DFT results

- chalcopyrite beryllium silicon nitride: RS-DDH calculated band gap 5.36 eV
- tetragonal BaO2 (space group I4/mmm), +1.2% shear strain between [001] and [110]: PBEsol0 calculated band gap 4.44 eV
- HfZrAsP (space group #160): PBEsol calculated band gap 0.00 eV
- hafnium germanate (HfGeO₄) (space group #88): DD-RSH-CAM+SOC calculated band gap 7.71 eV
- Ti₃Se₂S₄ (space group #12), P = 2 GPa: HSE06+D3(BJ) calculated band gap 0.00 eV
- V₂TiWS₈ (space group #25): HSE06+D3(BJ) calculated band gap 0.00 eV
- Ba₄Y₃LuO₁₀ (space group #8), biaxially strained by -3% in the (010) plane, cell otherwise fixed: vdW-DF-cx calculated band gap 2.70 eV
- BaCo₂As₂ (space group #69): BLYP calculated band gap 0.00 eV [experiment: BaCo2As2 (I4/mmm): band gap = 0 eV (metallic, no gap)]
- MgTiPdIn (space group #216): HSE06 calculated band gap 0.00 eV
- Zn₂AlGa₃O₈ (space group #166): evGW0@r2SCAN calculated band gap 5.46 eV
- BaMgAlSn2 (space group I-4m2), +1.5% shear strain between [001] and [100]: HISS calculated band gap 0.00 eV
- Pb₅SnTe₆ (space group #12), +1.5% biaxial strain parallel to (100): HISS calculated band gap 0.90 eV